Simulation summary

We ran GGA-PBEsol on Ba3SrNb2O9 (P63/mmc, No. 194) (uniaxial [1-100] strain of +1.5%) and found that its volume is 16.5 Å³ per atom. When unstrained Ba3SrNb2O9 (P63/mmc) is measured, the volume is 16.33 Å³/atom (diffraction).

When Na2TaNbO6 (R-3, No. 148) is calculated with GGA-PBE, the calculated smallest direct gap is 2.424 eV.

We ran GGA-PBEsol on L21 TmAu2In and found that its elastic Debye temperature is 156.5 K.

When ScAlO3 (R-3c, No. 167) is calculated with GGA-PBE (remark: without LO-TO splitting), the highest zone-center phonon frequency is 726 cm⁻¹.

When Co5Pt2Cu (P3m1) is calculated with EAM (force field) (remark: without LO-TO splitting), the highest zone-center phonon frequency is 311 cm⁻¹.

When CuTiO2 (R-3m, No. 166) is calculated with GGA-PBEsol, the volume is 11.0 Å³ per atom.

We ran GW (G0W0@PBE) on GaAl2Sb3 (P3m1, No. 156) and found that its calculated band gap is 0.83 eV.

When Ba2ZrPbO6 (Fm-3m, No. 225) (lattice parameters set to Ba2ZrTiO6 values) is calculated with revTPSS, the calculated band gap is 3.37 eV.

We ran GGA-PBE on AgY2Ge2 (P4/mbm, No. 127) and found that its density of states within about 0.2 eV of the Fermi level is 0.510 states/eV per atom.

When Ba2PbSnO6 (P4/mmm, No. 123) is calculated with GGA-PBE (remark: doubtful), the density of states within about 0.2 eV of the Fermi level is 0.062 states/eV per atom.

We ran GGA-PBEsol on YFe2 (P63/mmc, No. 194) (biaxial ε∥ = +0.75%, (0001) plane) and found that its strain normal to the (0001) plane is -0.626 %.

When NbW2MoS8 (Pmm2) is calculated with GFN1-xTB (tight binding), the volume is 17.0 Å³ per atom.

We ran PET-MAD-S 1.6 (machine-learned potential) on BaPbZr2O6 (Pmm2, No. 25) (biaxial ε∥ = +2%, (001) plane) and found that its energy relative to the unstrained cell is 10.12 meV/atom and its mean in-plane stress, positive in tension is 5.361 GPa.

We ran GFN1-xTB (tight binding) on InGa2N3 (Cm, No. 8) (+2% equibiaxial strain in (100), other strain components zero) and found that its energy relative to the unstrained cell is 7.125 meV/atom and its mean in-plane stress, positive in tension is 3.812 GPa.

When LiMnAs (P4/nmm, No. 129) is calculated with GGA-PBE, the largest spin moment on one atom is 3.545 μB. Experiment gives it an ordered moment of 3.72 μB (for Mn, at 1.6 K, by neutron diffraction, on a powder).

We ran GGA-PBE on YInN2 (P4/nmm, No. 129) and found that its calculated band gap is 0.75 eV.

We ran GGA-PBEsol on AlSb (Cm, No. 8) (initial space group Cm) and found that its shortest distance from Al to another atom is 2.796 Å.

We ran r²SCAN on Li2NiTi3O8 (R3, No. 146) and found that its largest spin moment on one atom is 1.680 μB.

We ran PBE+U on BaVI6O18 (P1, No. 1) and found that its volume is 16.6 Å³ per atom.

We ran r²SCAN on NbVN2 (Pmm2) and found that its lowest optical phonon at the zone centre (negative if imaginary) is 262.1 cm⁻¹.

We ran PW91 on trigonal Te (P3121) (remark: without LO-TO splitting) and found that its highest zone-center phonon frequency is 127 cm⁻¹. In experiments on it, the highest zone-centre phonon is 141 cm⁻¹ (Raman at room temperature).

When Sr2SnTiO6 (P4/mmm, No. 123) (at 12 gigapascals) is calculated with GGA-PBEsol (remark: doubtful), the hole mass (harmonic mean over directions) is 1.035 m_e.

We ran PBE+U on Sr3Ni2O5 (Immm, No. 71) and found that its density of states within about 0.2 eV of the Fermi level is 0.223 states/eV per atom, its spin polarisation near the Fermi level is 7.84 % and its largest spin moment on one atom is 1.074 μB.

We ran revTPSS on beta-Sn (I41/amd, No. 141) (biaxial ε∥ = +1%, (001) plane) and found that its density of states within about 0.2 eV of the Fermi level is 0.468 states/eV per atom and its mean Fermi velocity is 13.02 10⁵ m/s.